Compound; Space group; Case; Theory; Remark; Result; expt.
orthorhombic Si3Ge2C3(110) surface; Fmm2; thickness t = 9.5 Å; PET-OMAD-S (machine-learned potential); -; surface formation energy 1.69 J m-2; -
cubic cesium tin(IV) iodide(111) surface; Fm-3m; thickness t = 20.9 Å; DFT-PBEsol; -; ionisation energy 5.72 eV; Cs2SnI6 (Fm-3m): ionisation energy = 5.94 eV (powder, 300 K, UPS)
rhombohedral silver bismuth sulfide; R-3m; Bi_Ag^×, 28-atom simulation cell, with respect to the elemental phases; PBEsol+D3(BJ); doubtful: it includes the strain energy of another functional's geometry; formation enthalpy 0.50 eV; -
monoclinic BiAgO2(010) surface; C2/m; thickness t = 8.8 Å; PBE+D3(BJ); -; theoretical electronic band gap 1.24 eV; -
monoclinic germanium dioxide; C2/m; vanadium atom occupying a Ge lattice site (5-fold site), site fraction 1/12; DFT-PBE; -; "lattice parameter a 11.38 Å; b-axis lattice constant 3.737 Å; lattice parameter c 6.658 Å; average of the 5 shortest interatomic distances from the doping site 1.886 Å; ΔV_atom/V_atom 0.492 %"; -
trigonal SnHfS4; P-3m1; -; DFT (LDA); -; "theoretical widest gap in the density of states around EF 0.760 eV; theoretical electronic gap between occupied and empty levels 0.760 eV"; -
trigonal InGa2As2Bi(11-20) surface; P3m1; thickness t = 6.4 Å; DFT-PBE; -; ionisation energy 4.71 eV; -
B2 TiRu; Pm-3m; W substituting for Ti, 1 in 16; DFT-PBE; doubtful; substitution energy 1.80 eV; -
rhombohedral Hf2Al4C5; R-3m; In_Al (site 1 of 2), doped with 8.33% indium; DFT-PBE; -; "lattice parameter a 3.344 Å; lattice parameter c 41.45 Å; average of the 4 shortest interatomic distances from the doping site 2.248 Å; ΔV_atom/V_atom 1.993 %"; -
rutile (titanium dioxide); -; (100) facet, thickness t = 9.2 Å; DFT-PBEsol; -; ionisation energy 7.71 eV; TiO2 (P42/mnm): ionisation energy = 7.36 eV (single crystal, (001) face, photoelectron spectroscopy)
monoclinic TaTiSi4; C2/m; -; DFT-PBEsol; -; average volume per atom 14.3 A^3/atom; -
galena (lead sulfide); Fm-3m; -; DFT-PBE; -; "theoretical widest gap in the density of states around EF 0.496 eV; theoretical electronic gap between occupied and empty levels 0.496 eV"; band gap = 0.4 eV (298 K)
monoclinic GaAl3Be2O8; Pm; Cd_Al (site 2 of 3), site fraction 1/9; DFT-PBE; -; "lattice parameter a 7.672 Å; b-axis lattice constant 3.012 Å; lattice parameter c 7.754 Å; average of the 4 shortest interatomic distances from the doping site 2.110 Å; ΔV_atom/V_atom 3.169 %"; -
tetragonal AlInP2(100) surface; P-4m2; thickness t = 6.0 Å; DFT (LDA); -; ionisation energy 5.49 eV; -
rhombohedral TiZrN2(10-10) surface; R-3m; thickness t = 3.6 Å; DFT (LDA); -; "mean nearest-neighbour (NN) spacing 2.032 Å; slab thickness d between the centres of the outermost atoms 2.426 Å; shortest interatomic contact 1.957 Å"; -
GaAl2Sb3; P3m1; -; DFT-PBEsol; -; E_f -0.11 eV/atom; -
orthorhombic GaAu; Pnma; Pt_Au, doped with 6.25% platinum; DFT-PBE; -; "lattice parameter a 6.264 Å; b-axis lattice constant 3.613 Å; lattice parameter c 6.478 Å; average of the 10 shortest interatomic distances from the doping site 2.831 Å; ΔV_atom/V_atom -1.101 %"; -
calcite (calcium carbonate); -; V_O^×, 40-atom simulation cell, with respect to the elemental phases; DFT-PBEsol; -; formation enthalpy 4.99 eV; -
1T-hafnium diselenide; -; 2D form, 4-layer slab; r2SCAN+rVV10; -; theoretical smallest valence-to-conduction band gap at the same k-point 1.762 eV; bulk HfSe2 (1T, P-3m1): smallest direct gap = 2.02 eV (reflectivity)
tetragonal NbHfC2; P4/mmm; -; DFT-PBE; -; "lattice parameter a 3.227 Å; lattice parameter c 4.553 Å; mass density 10.35 g/cc; mean nearest-neighbour (NN) spacing 2.276 Å; shortest interatomic contact 2.276 Å"; -
monoclinic Zn2Hg3SeTe4(010) surface; Cm; thickness t = 9.0 Å; DFT-PBE; -; "mean nearest-neighbour (NN) spacing 2.642 Å; slab thickness d between the centres of the outermost atoms 7.377 Å; shortest interatomic contact 2.424 Å"; -
NbMoPd2Si2; Pmn21; -; DFT-PBE; -; E_f -0.53 eV/atom; -
orthorhombic aluminum niobate(010) surface; Cmmm; thickness t = 12.9 Å; revPBE; -; ionisation energy 6.89 eV; -
WTeO6; R-3; under +1% of biaxial strain in the (0001) plane (on the ordered crystal's own axes); HSE06@PBE; -; "theoretical widest gap in the density of states around EF 3.006 eV; theoretical electronic gap between occupied and empty levels 3.006 eV"; -